Calculations on RbAu3S2 (C2/m) (-2.25% uniaxial strain along [010]) with GGA-PBE yield an electron effective mass m* of 0.39 m0.
Calculations on Co3Ni2Si10 (C2/m, no. 12) with GGA-PBE yield a shortest bond length from Ni to its first coordination sphere of 2.329 Å and a maximum first-shell bond length around nickel of 2.367 Å.
With LAK, we obtain for CsCl-type CoGa a volume of 12 Å3/atom. As measured, it has a volume of 11.98 Å³/atom (diffraction).
With PET-OMAD-S (machine-learned potential), we obtain for ScSnSe2I (I-4m2, no. 119) (uniaxial strain ε = +3% along [001]) a volume of 33 Å3/atom.
Calculations on LaIn3 (Pm-3m, no. 221) with LDA yield an electronic density of states near the Fermi level (within about 0.2 eV) of 0.532 states/eV per atom and a mean Fermi velocity ⟨v_F⟩ of 5.838 10⁵ m/s.
With PBE+D3(BJ), we obtain for HfTiBr5Cl3 (P1, no. 1) ((001) biaxial strain, ε_∥ = +3%, ε_⊥ = 0) a strain energy per atom of 4.082 meV atom⁻¹ and a ⟨σ_∥⟩ (tension positive) of 0.808 GPa.
Calculations on Ga2PSb (P4/mmm, no. 123) with WC yield a volume of 20 Å3/atom.
Calculations on NbRuB (P-62m) (+1.5% uniaxial strain along [11-20]) with PW91 yield a calculated band-gap energy of 0.0 eV. Experimentally, unstrained NbRuB (Pmma) has a band gap of 0 eV (a metal, no gap).